{"compound": "InIrLi2", "space_group": "F-43m, cubic", "system": "at 5 GPa", "method": "r2SCAN+SOC", "electronic density of states near the Fermi level (within about 0.2 eV) [states/eV per atom]": 0.308, "average vF [10⁵ m/s]": 7.733}
{"compound": "As2Se3", "space_group": "P21/c", "method": "SevenNet-0+D3(BJ) (machine-learned potential)", "enthalpy of formation [eV per atom]": -0.13, "lab value": "formation enthalpy -0.2125 eV/atom (monoclinic, 298.15 K)"}
{"compound": "ordered InAs0.5Sb0.5", "space_group": "P3m1, trigonal", "method": "GGA-PBE", "ρ [g cm⁻³]": 5.361, "mean nearest-neighbor separation [Å]": 2.734, "lattice parameter along the a axis [Å]": 4.525, "unit-cell parameter c [Å]": 7.448, "average nearest-neighbor distance at the 4-coordinate As site [Å]": 2.727}
{"compound": "Cu6TeSe5", "space_group": "P3m1", "method": "PW91", "remark": "doubtful: it includes the strain energy of another functional's geometry", "enthalpy of formation [eV per atom]": -0.13}
{"compound": "NiRu2Mo2Si4", "space_group": "P3m1, trigonal", "method": "GGA-PBEsol", "enthalpy of formation [eV per atom]": -0.08}
{"compound": "wurtzite InAs", "space_group": "P63mc, hexagonal", "method": "HSE06", "calculated Eg [eV]": 0.50, "lab value": "InAs (wurtzite, P63mc): band gap 0.44 eV (nanostructure, 300 K, polarized photocurrent spectroscopy)"}
{"compound": "Sn4Ag3Au", "space_group": "P2/m, monoclinic", "method": "vdW-DF2", "electronic density of states near the Fermi level (within about 0.2 eV) [states/eV per atom]": 0.479}
{"compound": "Al2Co3Mn3N2", "space_group": "Pmmm, orthorhombic", "system": "on the lattice of Mn3Co3Ga2N2", "method": "GGA-PBEsol", "magnetic moment [μB per atom]": 0.15}